With HSE06, we obtain for Mg3Zn2BeN4 (I2_12_12_1, orthorhombic) a volume per atom of 11.0 Å^3/atom.
With r2SCAN, we obtain for ThZnGa2 (Cmcm) a volume per atom of 20.1 Å^3/atom.
Calculations on Sr5NbN5 (Pbcm, orthorhombic) with HSE06 yield a static dielectric constant of 16.7.
With HSE06, we obtain for K3SbSe3 (R3m) a volume per atom of 34.8 Å^3/atom. In experiments on K3SbSe3 (P213), the volume is 33.51 Å³/atom (diffraction).
With r2SCAN+rVV10, we obtain for K2LiYBi2 (Ibam, orthorhombic) a magnetic moment per atom of 0.00 μ_B/atom.
With HSE06, we obtain for α-Rb2Te (Pnma, orthorhombic) a calculated band gap of 2.60 eV. As measured, Rb2Te (phase not stated) has a band gap of 3.3 eV.
Calculations on ScAuSi (F-43m) with r2SCAN yield a compression modulus of 117 GPa.
With r2SCANh, we obtain for NaLaS2 (I4_1/amd, tetragonal) a volume per atom of 25.5 Å^3/atom.
Calculations on Pb2PtI6 (P-1, triclinic) with r2SCAN+rVV10 yield a formation energy of -0.52 eV per atom.
Calculations on UO2Cl2 (I4/mmm, tetragonal) with r2SCAN yield a magnetic moment per atom of 0.00 μ_B/atom.
With r2SCAN, we obtain for ZrCo4Al (F-43m, cubic) a formation energy of -0.26 eV per atom.
With r2SCAN, we obtain for CuPO4 (C2/c, monoclinic) a density ρ of 3.53 g/cc, an energy relative to competing phases of 73 meV atom⁻¹ and an atomization energy per atom of 4.70 eV per atom.
Calculations on Ti3NiAl5 (Imma) with r2SCAN yield a modulus of elasticity in shear of 96 GPa and a tensile modulus of 230 GPa.
Calculations on SrHg2 (Imma, orthorhombic) with the RPA on formation and cohesion (on PBEsol's orbitals) yield a RPA cohesive energy of 1.25 eV per atom and a RPA energy of formation ΔE_f of -0.54 eV per atom.
With r2SCAN, we obtain for Pb2AlTaO6 (Fm-3m, cubic) a magnetic moment per atom of 0.00 μ_B/atom.
With r2SCAN+U, we obtain for TlMnF6 (P-1, triclinic) a volume per atom of 13.9 Å^3/atom.